r2SCAN meta-GGA run on Ti4VIr3 (space group I4/mmm) finished: volume = 15 Å³ per atom
r2SCAN+SOC run on Ta₈Si₃C (space group No. 164) finished: volume = 17 Å³ per atom
HSE06 hybrid DFT run on TiNb4 (space group Fmmm) finished: volume = 18 Å³ per atom
AM05+U run on EuIr₃B₂ (space group No. 191) finished: volume = 13 Å³ per atom
r2SCAN meta-GGA run on In₄SbP₃ (space group No. 221) finished: volume = 23 Å³ per atom
DFT (PBEsol) run on Ta₂W₄Mo (space group No. 166), -0.8% [0001] uniaxial strain finished: volume = 16 Å³ per atom
HSE06 hybrid DFT run on SrRuP (space group No. 129), under biaxial strain of -2.4% in the (001) plane finished: volume = 24 Å³ per atom
DFT (PBEsol) run on Ag₂VPO₆ (space group No. 12), under biaxial strain of -2% in the (010) plane finished: volume = 12 Å³ per atom; vs experimental value: unstrained Ag2VPO6 (C2/m): volume = 12.33 Å³/atom (diffraction)